Calculated properties

Within LDA, Nb_Mo (next to 6 S) in Mo₂S₃Te in P3m1 (substitution level 1/8) (remark: doubtful: it includes the strain energy of another functional's geometry) is found to have a substitution energy of -0.96 eV.

an Al₂CS(112̄0) slab in R3m (slab thickness = 6.8 Å) was studied in GGA-PBE, where its ionization potential equals 4.06 eV.

WMoHf₂O₁₀ in Cm was studied in r²SCAN+rVV10 (remark: doubtful: the cell and its end members may not have kept one structure), where its energy of mixing from HfWO5 and HfMoO5 in the Pm structure equals 1.218 meV/atom.

A sheet of HfSnS2Se2 in P2/m (2 layers) was studied in LDA (VWN), where its density of states within about 0.2 eV of the Fermi level equals 0.235 states/eV per atom.

Within GGA-PBEsol, HfTi3Si2Ge2 in Fmmm is found to have a volume of 15.6 Å³ per atom.

Within r²SCAN, V_Zr⁰ (site 2 of 2) in HfZr₂SiO₈ in Cmm2 (24 atoms per supercell) is found to have a theoretical widest gap near the Fermi level of 2.153 eV and a theoretical gap between filled and empty levels of 0.000 eV.

Within PBE0, W₂CuLi₂O₈ in P1̄ is found to have a theoretical gap between filled and empty levels of 4.069 eV and a largest spin moment on one atom of 0.755 μB. When it is measured, the ordered moment is 0.65 μB (for Cu, 1.5 K, neutron powder diffraction).

A neutral Zn interstitial in ZnSnAs2 in P3m1 (36-atom cell, from the pure elements) was studied in GGA-PBE, where its defect formation energy equals 0.84 eV.

PbSi₂Ge₂C₅ in R3m was studied in GGA-PBEsol, where its energy of mixing from PbSi4C5 and PbGe4C5 in the R3m structure equals 17.04 meV/atom.

Within HSE06@PBE, an A-type lanthanum sesquioxide(0001) slab (slab thickness = 18.1 Å) is found to have an ionization potential of 6.57 eV.

Within GGA-PBE, Na2K2H3Cl in I4/mmm is found to have a hole mass (harmonic mean over directions) of 1.162 m_e.

Ti₄C₃N in Pm3̄m was studied in PET-OMAD-S (machine-learned potential), where its volume equals 9.7 Å³ per atom.

P_Se (site 7 of 8) in MoTa₃Se₈ in Cm (dopant: P, 12.5%) was studied in r²SCAN, where its density of states within about 0.4 eV of the Fermi level equals 0.512 states/eV per atom.

Within EAM (force field), the (111) surface of awaruite (FeNi₃) (slab thickness = 8.1 Å) is found to have a surface energy of 1.74 J/m².

Within GGA-PBE, a sheet of WNbS₄ in Cm (1 layer thick) is found to have a work function of 5.92 eV.

Within LDA, a (110) film of lead monosulfide (thickness: approx. 8 Å) is found to have an electron affinity of 3.68 eV.

V_Al⁰ in AlGaLi₂O₄ in C2/m (32-atom cell, μ_i = μ_i(pure element)) was studied in PET-OMat-S (machine-learned potential), where its defect formation energy equals 11.25 eV.

A neutral Mg interstitial in MgZn2Se3 in P3m1 (24-atom cell, from the pure elements) was studied in MACE-MPA-0+D3(BJ) (machine-learned potential), where its defect formation energy equals 1.27 eV.

The (110) surface of fluorite-type CoSi2 in Fm-3m (11.4 Å film) was studied in GGA-PBEsol, where its density of states within about 0.2 eV of the Fermi level equals 0.477 states/eV per atom.

A sheet of In2Ga4Se3S3 in Cm (2 layers) was studied in r²SCAN+D3(BJ) (remark: doubtful), where its ionization potential equals 6.07 eV.

Within GGA-PBE, a sheet of HfVS4 in P2/m (2 layers) is found to have a density of states within about 0.2 eV of the Fermi level of 0.460 states/eV per atom, a spin polarisation near the Fermi level of 89.94 % and a largest spin moment on one atom of 0.991 μB.

GeSi₅ in P1̄ was studied in GGA-PBE, where its theoretical widest gap near the Fermi level equals 0.565 eV and its theoretical gap between filled and empty levels equals 0.565 eV.

The (110) surface of rock-salt PbSe in Fm-3m (11.0 Å film) was studied in AM05, where its ionization potential equals 4.43 eV.

Within rev-vdW-DF2, Sn_Ti⁰ in Sn₂TiSe₆ in P3̄m1 (36-atom cell, μ_i = μ_i(pure element)) (remark: doubtful: it includes the strain energy of another functional's geometry) is found to have a defect formation energy of 2.75 eV.

Within LAK, an AuAg₃S₂(0001) slab in R32 (slab thickness = 5.5 Å) (remark: doubtful: it includes the strain energy of another functional's geometry) is found to have a surface energy of 0.59 J/m².

Within GGA-PBE, monoclinic GaAlO₃ is found to have a theoretical band gap of 3.12 eV. Experiment gives GaAlO3 (alloy, R-3c) a band gap of 6.45 eV (film, XPS energy-loss onset).

V_S⁰ (site 1 of 4) in Mo₃NbS₈ in P6̄m2 (36 atoms per supercell) was studied in PBE+D3(BJ), where its mean outward shift of the defect site's first shell of neighbours equals 0.010 Å and its largest shift of a host atom equals 0.072 Å.

The (010) surface of In2O3 in Pbcn (5.6 Å film) was studied in GGA-PBE, where its surface energy equals 1.17 J/m².

Within GGA-PBE, a theta-aluminum(III) oxide(001) slab (slab thickness = 11.0 Å) is found to have an ionization potential of 6.56 eV.

The (11-20) surface of NaTaO3 in R3c (5.5 Å film) was studied in rev-vdW-DF2, where its ionization potential equals 5.96 eV.

Within SevenNet-0 (machine-learned potential), PbNi₄Hf₄Si₃ in P4̄3m is found to have a bulk modulus of 157 GPa.

Within HSE06@PBE, KInS2 in I-42d is found to have a theoretical band gap of 2.90 eV.